Calculated properties

Task: estimate the PET-OMAD-S (machine-learned potential) result for Ag2CdSiS2Se2 (space group Fmm2).
Answer: V/N 23 Å^3/atom

Task: estimate the HSE06 hybrid DFT result for SrSbAs (space group Cmcm) (on the lattice of SrBiAs).
Answer: theoretical E_gap 0.0 eV

Task: estimate the M11-L result for RbRhTe2 (space group R-3m).
Answer: average electron effective mass 0.35 m0

Q: What does SOGGA give for AlB2-type HfB2 (space group P6/mmm) (-1% uniaxial strain along [1-100])?
A: The lowest optical phonon frequency at Γ (imaginary shown as negative) is 457.0 cm^-1.

Q: What does LAK give for Ti2NbSb (space group Ama2) (remark: doubtful: it includes the strain energy of another functional's geometry)?
A: The formation enthalpy is -0.3 eV per atom.

Q: What does HSE06 hybrid DFT give for BeCdSeTe (space group Pmm2) (+1% biaxial strain in the (100) plane) (remark: without LO-TO splitting)?
A: The highest optical phonon frequency at Γ is 464 cm^-1.

Q: What does r2SCAN+SOC give for W3TaN4 (space group Pm)?
A: The DOS within ~0.2 eV of E_F is 0.524 states/eV per atom.

Task: estimate the r2SCAN+D3(BJ) result for Ba2BiNbO6 (space group C2/m).
Answer: theoretical E_g (direct) 2.390 eV
As measured, Ba2BiNbO6 (double perovskite, R-3) has a smallest direct gap of 3.24 eV (film, UV-vis transmission and reflection).

Q: What does r2SCAN meta-GGA give for CdZn4S2Se3 (space group R3m)?
A: The average electron effective mass is 0.14 m0.

Task: estimate the PET-OMAD-S (machine-learned potential) result for CaCdCu4O6 (space group Pmm2) (remark: without LO-TO splitting).
Answer: highest optical phonon frequency at Γ 611 cm^-1

Q: What does HSE06 hybrid DFT give for Ba2SrCaCu (space group P4/mmm) (on the lattice of Ba2SrCaAg)?
A: The theoretical E_gap is 0.0 eV.

Task: estimate the DFT-LDA result for V3SnN (space group Pm-3m).
Answer: DOS within ~0.2 eV of E_F 1.102 states/eV per atom

Q: What does DFT (PBEsol) give for NiAs-type ScTe (space group P63/mmc) (+1% uniaxial strain along [1-100])?
A: The lowest optical phonon frequency at Γ (imaginary shown as negative) is 119.7 cm^-1.

Q: What does DFT (PBEsol) give for Li2PtSn (space group F-43m)?
A: The DOS within ~0.2 eV of E_F is 0.330 states/eV per atom, the average v_F is 9.603 10⁵ m/s, the orientationally averaged unscreened plasma frequency is 7.224 eV and the product of resistivity and electron mean free path, averaged over directions is 9.241 10⁻¹⁶ Ω m².

Task: estimate the PET-MAD-S 1.6 (machine-learned potential) result for alpha-Sn (space group Fd-3m) (+4.5% biaxial strain in the (001) plane).
Answer: V/N 37 Å^3/atom
Experimentally, unstrained Sn (Fd-3m) has a volume of 34.19 Å³/atom (diffraction).

Task: estimate the r2SCAN meta-GGA result for TiIrNiGe (space group I-4m2).
Answer: formation enthalpy -0.6 eV per atom